Simulation summary

Task: estimate the hybrid DFT (HSE06) result for GeC [Imm2].
Answer: calculated band gap Eg 0.80 eV

Q: What does hybrid DFT (HSE06) give for NaRa2O6I [Fm-3m] (remark: doubtful)?
A: The directional harmonic mean hole mass ⟨1/mh*⟩⁻¹ is 2.538 m_0.

Task: estimate the PET-OMAD-S (machine-learned potential) result for LaSc2Al3N6 (lanthanum scandium aluminum nitride) [P3m1, #156].
Answer: Voigt–Reuss–Hill shear modulus 112.0 GPa, Young's modulus (Voigt–Reuss–Hill average) 282.7 GPa, stiffness matrix element C11 344.5 GPa, stiffness matrix element C12 131.2 GPa, stiffness matrix element C13 92.31 GPa and stiffness matrix element C33 467.2 GPa

Task: estimate the hybrid DFT (HSE06) result for LiRh2NiC [P4/mmm] (on the lattice of MgRh2NiC).
Answer: magnetization M 0.24 μB per atom

Q: What does DFT (LDA) give for Cd4MgS3Te2 [R3m]?
A: The ΔHf is -0.65 eV atom⁻¹.

In experiments on FeSn2 (I4/mcm), the volume is 18.97 Å³/atom (diffraction).
Q: What does DFT (r2SCAN) give for iron distannide [Fmmm, #69]?
A: The volume is 19.2 Å³/atom.

Task: estimate the DFT (LDA) result for W5Nb3 [P-4m2] (remark: doubtful).
Answer: density of states N(E) averaged over approximately EF ± 0.2 eV 0.843 states/eV per atom

Q: What does DFT (PBEsol) give for MgSc2HfO6 (magnesium scandium hafnium oxide) [R-3, #148]?
A: The ΔHf is -3.34 eV atom⁻¹.

Task: estimate the DFT (LDA) result for LiTiNO [Pmmn, #59].
Answer: directional harmonic mean hole mass ⟨1/mh*⟩⁻¹ 0.364 m_0

Task: estimate the DFT (LDA) result for dihafnium silicide [I4/mcm, #140].
Answer: volume 17.8 Å³/atom

Task: estimate the DFT (r2SCAN) result for AlIn3P4 (aluminum indium phosphide) [Cm, #8].
Answer: avg. distance from In to its 4 NNs 2.543 Å and avg. distance from Al to its 4 NNs 2.413 Å

Task: estimate the vdW-DF-C09 result for ScGa2AlSb4 (scandium gallium aluminum antimonide) [C2/m, #12].
Answer: volume 24.5 Å³/atom

Task: estimate the DFT (r2SCAN) result for Sc5Al2N7 (scandium aluminum nitride) [R-3m, #166] ((0001) biaxial strain, ε = +1%).
Answer: lattice constant a 3.132 Å, cell parameter along the c axis 52.70 Å, density 4.194 g/cm^3, mean NN distance 2.187 Å, min. Al–1NN distance 2.129 Å and distance from aluminum to the furthest atom in its first coordination sphere 2.129 Å

Experimentally, Si0.5Ge0.5 (diamond-type random alloy, Fd-3m) has a highest zone-centre phonon of 490 cm⁻¹ (film, 300 K, Raman scattering).
Q: What does DFT (r2SCAN) give for SiGe [P3m1, #156] (remark: without LO-TO splitting)?
A: The maximum zone-center phonon frequency (no LO-TO splitting) is 415 cm⁻¹.

Task: estimate the DFT (PBEsol) result for LaCaAuAg intermetallic [F-43m, #216].
Answer: stiffness matrix element C44 25.27 GPa, isotropically averaged Drude plasma energy 4.537 eV, (ρλ)_avg over directions 12.68 10⁻¹⁶ Ω m², Poisson's ratio (Voigt–Reuss–Hill average) 0.339, polycrystalline P-wave velocity 3.361 km/s and transverse acoustic velocity vT in polycrystalline form 1.659 km/s

Q: What does hybrid DFT (HSE06) give for LiLuNiSn [F-43m]?
A: The lattice constant a is 6.438 Å, the density is 8.944 g/cm^3 and the mean NN distance is 2.788 Å.

Task: estimate the MS0 result for Th3Te3H3IBr2 [Cm, #8] (remark: doubtful).
Answer: average electron effective mass 1.34 m_0

Task: estimate the hybrid DFT (HSE06) result for TiPd4 intermetallic [I4/m, #87] (at the lattice parameters of CrPd4) (remark: without LO-TO splitting).
Answer: maximum zone-center phonon frequency (no LO-TO splitting) 191 cm⁻¹

Task: estimate the DFT (LDA) result for Sc5Co4Ni intermetallic [P4/mmm, #123] (uniaxial strain ε = +2.4% along [100]).
Answer: density of states N(E) averaged over approximately EF ± 0.2 eV 0.661 states/eV per atom, spin polarization near the Fermi level 7.02 % and maximum atom-resolved spin moment 0.176 Bohr magnetons

As measured, GeTe (R3m) has a = 4.164, c = 10.69 Å (rhombohedral, 298 K, hexagonal axes) and a density of 6.19 g/cm³ (rhombohedral).
Q: What does rVV10 give for α-germanium(II) telluride [R3m, #160]?
A: The lattice constant a is 4.271 Å, the cell parameter along the c axis is 11.15 Å, the density is 5.663 g/cm^3, the mean NN distance is 2.873 Å and the shortest Ge–X distance (X any atom) is 2.873 Å.

Q: What does DFT (PBEsol) give for Sr2ScAgO4 [P4/mmm]?
A: The calculated band gap Eg is 1.92 eV.

Q: What does DFT (PBEsol) give for TaW2Ru [F-43m]?
A: The Poisson's ratio (Voigt–Reuss–Hill average) is 0.317, the polycrystalline P-wave velocity is 5.161 km/s, the transverse acoustic velocity vT in polycrystalline form is 2.671 km/s and the θD from elastic constants is 356.4 K.

Q: What does hybrid DFT (HSE06) give for CaYCu2Ga4 [Amm2] (remark: doubtful: it includes the strain energy of another functional's geometry)?
A: The ΔHf is -0.48 eV atom⁻¹.

Q: What does HSEsol give for In4N2PSb [P3m1, #156]?
A: The volume is 21.3 Å³/atom.